Crystal, Symmetry, System, Theory, V/N [Å³ per atom], experiment
Ta3Ge5, "P4/mmm, No. 123", -, PBEsol, 16.5, -
calcite-type scandium borate, -, -, PBE, 10.2, volume = 9.93 Å³/atom (diffraction)
W2S3Se, "P-3m1, No. 164", +2.4% isotropic strain within the (0001) plane, SevenNet-0+D3(BJ) (machine-learned potential), 18.8, -
NiFe, Pm-3m, -, PBEsol, 11.0, NiFe (P4/mmm): volume = 11.49 Å³/atom (diffraction)
CSi3, R3m, -, GFN1-xTB (tight binding), 16.2, -
orthorhombic platinum silicide, -, -2% isotropic strain within the (001) plane, PBEsol, 14.6, unstrained PtSi (Pnma): volume = 14.79 Å³/atom (diffraction)
CuLi2P, "Fm-3m, No. 225", -, PBE, 12.7, CuLi2P (P-3m1): volume = 13.68 Å³/atom (diffraction)
NiCoSi4, "R-3m, No. 166", -, PBE, 13.0, -
InGa3As4, Amm2, +3% biaxial strain in the (001) plane, PBEsol, 24.8, -
MoHfN2, "P-3m1, No. 164", -4.5% isotropic strain within the (0001) plane, PET-OMat-S (machine-learned potential), 10.4, -
silica (SiO2), "C2, No. 5", -, PBEsol, 17.4, SiO2 (P3221): volume = 12.56 Å³/atom (diffraction)
MoW2O9, "Cmmm, No. 65", +1% isotropic strain within the (010) plane, PBEsol, 15.2, -
SnZn2SiO6, "R3, No. 146", -, PBE, 10.6, -
Fe2AsSb, "Amm2, No. 38", +2% isotropic strain within the (001) plane, PET-OMat-S (machine-learned potential), 16.2, -
tetragonal strontium zirconate, -, -, rigid-ion Morse (force field), 14.1, SrZrO3 (Pnma): volume = 13.79 Å³/atom (diffraction)
ZrTaC2, P4/mmm, -, PBEsol, 11.7, -
Zr3HfS8, "P1, No. 1", -, MACE-MPA-0 (machine-learned potential), 20.4, -
Si2CGe, Pmm2, -, LDA, 15.0, -
Zn2Ta2O7, Fd-3m, -, PBEsol, 11.9, -
Pt4GeSi3, Cmc21, +1% biaxial strain in the (001) plane, PBEsol, 15.4, -
GaLi2, "P-62m, No. 189", -, rSCAN, 16.1, GaLi2 (Cmcm): volume = 15.83 Å³/atom (diffraction)
WCrN2, "Pmm2, No. 25", -, PET-OMAD-S (machine-learned potential), 9.0, -
Sn2GeSeTe2, "P3m1, No. 156", -, PBE, 29.7, -
Pt3HfS7Se, "P3m1, No. 156", at 4.5 GPa, PBE+D3(BJ), 17.5, -